DFT results

compound	space group	case	functional	remark	result	measured
wurtzite tin carbide	-	-	r2SCAN meta-GGA	-	volume 16.1 Å3/atom	-
In2GaAlO6	P-6m2	-	PBE+D3	-	effective mass of electrons 0.22 m₀	-
O14 P4 Pb1 V2	#2	-	GGA-PBE	-	formation enthalpy -2.18 eV atom⁻¹	-
Cl5 Cs1 Pb1 Sn1	#69	-	DFT-LDA	-	volume 27.5 Å3/atom	-
CsCl-type RuSi	Pm-3m	-	WC	doubtful	density of states within about 0.2 eV of the Fermi energy 0.132 states/eV per atom	-
rock-salt titanium nitride	#225	under biaxial strain of -1.5% in the (001) plane	GFN1-xTB (tight binding)	without LO-TO splitting	highest optical phonon frequency at Γ 323 cm⁻¹	-
glaserite K3NaS2O8	-	under 10 GPa pressure	PET-MAD-S 1.6 (machine-learned potential)	-	volume 12.2 Å3/atom	K3NaS2O8 (P-3m1) at ambient pressure: volume 14.59 Å³/atom (diffraction)
antimony	#221	-	PET-OMAD-S (machine-learned potential)	-	modulus of rigidity (Hill average) 30.76 GPa; Young's modulus (Voigt–Reuss–Hill average) 79.15 GPa; ΔE relative to R-3m 21.63 meV atom⁻¹	Sb (R-3m): shear modulus 19 GPa, Young's modulus 77.5 GPa